Simulation summary

cotunnite HfO2 in Pnma (at 3 GPa) was studied in DFT (PBE), where its mean atomic volume equals 9.9 Å³ per atom. Experiment gives HfO2 (P21/c) at ambient pressure a volume of 11.53 Å³/atom (diffraction). Within DFT (PBEsol), In<sub>3</sub>NPAs in P3m1, no. 156 (under uniaxial strain of -1.5% in the [0001] direction) is found to have a near-Fermi-level density of states (DOS, window half-width ≈ 0.2 eV) of 0.122 states/eV per atom. Within DFT (PBE), Sr<sub>2</sub>ZrCP<sub>4</sub> in C2/m, no. 12 is found to have a crystallographic density D<sub>x</sub> of 3.762 g/cm^3, a mean nearest-neighbour distance of 2.490 Å, an a-axis length of 12.49 Å, a b-axis lattice constant of 3.774 Å, a lattice parameter c of 7.549 Å and a β (conventional cell) of 93.41 °. Within r2SCAN meta-GGA, SnGe<sub>3</sub>Se<sub>4</sub> in C2/m, no. 12 (ε<sub>biax</sub> = +0.5% in the (001) plane) is found to have a mean atomic volume of 23.7 Å³ per atom.